Simulation summary

Calculations on Ir$_{2}$NiO$_{9}$Sr$_{3}$ (space group P6$_{3}$/mmc, No. 194) with PBE+U yield a formation enthalpy of -2.05 eV atom⁻¹. With GGA-PBEsol, we obtain for Ga$_{2}$NP (space group P3m1, No. 156) (-1.2% uniaxial strain along [0001]) an atomic volume of 15.4 Å³/atom. With GGA-PBE, we obtain for Ge$_{3}$SnTe$_{4}$ (space group R$\bar{3}$m, No. 166) (+1.6% biaxial strain in the (10-10) plane) an atomic volume of 29.7 Å³/atom. Calculations on BC$_{3}$Ti$_{6}$ (space group Amm2, No. 38) with r²SCAN yield a formation enthalpy of -0.61 eV atom⁻¹. Calculations on B$_{5}$P$_{6}$Sb (space group Amm2, No. 38) (on the lattice of AlB5P6) with r²SCAN+rVV10 yield a N(E) within ~0.4 eV of E$_{F}$ of 0.257 states/eV per atom. Calculations on HfZrO4 (space group Pc) (at 16 GPa) with GGA-PBE yield a calculated VBM–CBM gap of 4.48 eV. Calculations on OSW (space group Cmmm, No. 65) (+2% uniaxial strain along [100], other dimensions held) with GGA-PBE yield a N(E) within ~0.2 eV of E$_{F}$ of 0.374 states/eV per atom, an energy relative to the unstrained structure of 8.072 meV per atom and an applied uniaxial stress (σ > 0 for tension) of 8.671 GPa. With PBE0@PBE, we obtain for anatase-type ZrO2 (space group I41/amd) (-2.25% uniaxial strain along [001]) a calculated direct gap E$_{g}$,dir of 6.761 eV. Experiment gives unstrained ZrO2 (monoclinic, P21/c) a smallest direct gap of 5.3 eV (electron energy loss spectroscopy). Calculations on As$_{2}$Cd$_{2}$Eu (space group P$\bar{3}$m1, No. 164) with PET-OMat-S (machine-learned potential) yield an atomic volume of 25.6 Å³/atom. With DFT-LDA, we obtain for B$_{2}$GaPSb$_{2}$ (space group Amm2, No. 38) a calculated VBM–CBM gap of 0.00 eV. With GFN1-xTB (tight binding), we obtain for SnSiGe2 (space group P-4m2) (-2% uniaxial strain along [100]) an atomic volume of 25.1 Å³/atom. Calculations on LaO$_{8}$Ta$_{2}$Y (space group P2, No. 3) (+1.6% biaxial strain in the (001) plane) with GGA-PBE yield a cell length a of 5.325 Å, a unit-cell edge length b of 5.761 Å, a unit cell dimension c of 5.366 Å, a volumetric mass density of 7.285 g/cm3, an average nearest-neighbor distance of 2.010 Å and a shortest Ta–neighbor distance in the first coordination shell of 1.892 Å. Calculations on Br$_{2}$ClTl$_{3}$ (space group P$\bar{6}$m2, No. 187) with PET-MAD-S 1.6 (machine-learned potential) yield a formation enthalpy of -1.11 eV atom⁻¹. With rev-vdW-DF2, we obtain for SnWTe4 (space group P-6m2) a N(E) within ~0.2 eV of E$_{F}$ of 0.389 states/eV per atom. With DFT-LDA, we obtain for cassiterite (tin dioxide) (+2% uniaxial strain along [001]) an atomic volume of 12.2 Å³/atom. Experimentally, unstrained SnO2 (P42/mnm) has a volume of 11.92 Å³/atom (diffraction). With PBE+U, we obtain for Ba$_{5}$Ni$_{2}$O$_{15}$V$_{3}$ (space group P$\bar{3}$m1, No. 164) a highest spin moment of any atom of 1.720 μ_B.